First-principles data

rock-salt CdTe in Fm-3m was studied in DFT (PBEsol), where its mean atomic volume equals 26.8 Å³ per atom. In experiments on CdTe (F-43m), the volume is 34.01 Å³/atom (diffraction).
Within DFT (PBE), ZrHfSi₂ in P2₁/m is found to have a mean atomic volume of 17.5 Å³ per atom.
Within DFT-LDA, Bi₃SbO₄Br₄ in I4mm is found to have a mean atomic volume of 19.6 Å³ per atom.
Within MEAM (force field), fcc titanium is found to have a mean atomic volume of 17.6 Å³ per atom. As measured, Ti (P63/mmc) has a volume of 17.64 Å³/atom (diffraction).
SnGeTe2 in Pmn21 was studied in rev-vdW-DF2, where its mean atomic volume equals 30.0 Å³ per atom.
Within DFT (PBE), tetragonal SrTiO3 in I4/mcm is found to have a mean atomic volume of 12.2 Å³ per atom. Experiment gives it a volume of 11.84 Å³/atom (diffraction).
Within PET-MAD-S 1.6 (machine-learned potential), TiMgB₄ in Immm is found to have a mean atomic volume of 9.0 Å³ per atom.
Within RPBE, Cd2ZnTe3 in Imm2 is found to have a mean atomic volume of 35.8 Å³ per atom.
MgZn2-type Ru₂Zr was studied in DFT (PBEsol), where its mean atomic volume equals 16.0 Å³ per atom. As measured, it has a volume of 16.23 Å³/atom (diffraction).
α-PdBi₂ was studied in SevenNet-l3i5 (machine-learned potential), where its mean atomic volume equals 26.1 Å³ per atom. Measurements on it find a volume of 24.95 Å³/atom (diffraction).
Within DFT (PBE), SnSiC₂ in Cm is found to have a mean atomic volume of 13.2 Å³ per atom.
Within PBE+D3(BJ), Sb8Se5STe6 in P1 is found to have a mean atomic volume of 28.9 Å³ per atom.
Within DFT-LDA, La₃SrSi₈ in C222 is found to have a mean atomic volume of 20.9 Å³ per atom.
Within DFT (PBE), MoFeAs₂ in Pmn2₁ is found to have a mean atomic volume of 15.4 Å³ per atom.
ZnBeSTe in R3m was studied in PET-OMat-S+D3(BJ) (machine-learned potential), where its mean atomic volume equals 20.7 Å³ per atom.
Within DFT (PBEsol), Al₂CuPt in P2₁ is found to have a mean atomic volume of 14.0 Å³ per atom.
Within DFT (PBEsol), GaAl₂P₃ in Cmc2₁ is found to have a mean atomic volume of 20.6 Å³ per atom.
Within DFT (PBE), TaNiAl2 in I-4m2 is found to have a mean atomic volume of 14.8 Å³ per atom.
Within DFT (PBEsol), Nb₄N₅ in I4/m is found to have a mean atomic volume of 11.0 Å³ per atom. In the lab, it shows a volume of 11.28 Å³/atom (diffraction).
Within PET-OMat-S (machine-learned potential), AlGaNAs in P3m1 is found to have a mean atomic volume of 17.1 Å³ per atom.
Al₂AsP in P4̄m2 was studied in PET-MAD-S 1.6 (machine-learned potential), where its mean atomic volume equals 21.7 Å³ per atom.
CuCoSi₄ in R3̄m was studied in DFT (PBEsol), where its mean atomic volume equals 13.4 Å³ per atom.
Within MACE-MPA-0 (machine-learned potential), PdPtSi₂ in Pmn2₁ is found to have a mean atomic volume of 15.0 Å³ per atom.
Within PBE+D3(BJ), vanadyl arsenate in Pmn2₁ is found to have a mean atomic volume of 13.1 Å³ per atom. In experiments on VAsO5 (P21/c), the volume is 11.92 Å³/atom (298 K, diffraction).
MnFe in Pm-3m was studied in MEAM (force field), where its mean atomic volume equals 12.0 Å³ per atom.
GeSSe in Pc was studied in DFT-LDA, where its mean atomic volume equals 23.7 Å³ per atom.
GaInSeTe in R3m was studied in PET-OMAD-S+D3(BJ) (machine-learned potential), where its mean atomic volume equals 27.6 Å³ per atom.
pyrite-type palladium diantimonide was studied in DFT (PBE), where its mean atomic volume equals 23.6 Å³ per atom. In the lab, PdSb2 (Pa-3) shows a volume of 22.51 Å³/atom (diffraction).
Ga₃SbS₄ in I4/mmm was studied in DFT (PBE), where its mean atomic volume equals 20.3 Å³ per atom.
Within r2SCAN meta-GGA, Sc₄AlYN₆ in Cm is found to have a mean atomic volume of 11.5 Å³ per atom.
Within r2SCAN meta-GGA, AlBP₂ in P4̄m2 is found to have a mean atomic volume of 15.9 Å³ per atom.
niobium nitride in Fm3̄m was studied in MACE-MPA-0 (machine-learned potential), where its mean atomic volume equals 11.0 Å³ per atom. In experiments on NbN (Fm-3m), the volume is 10.50 Å³/atom (diffraction).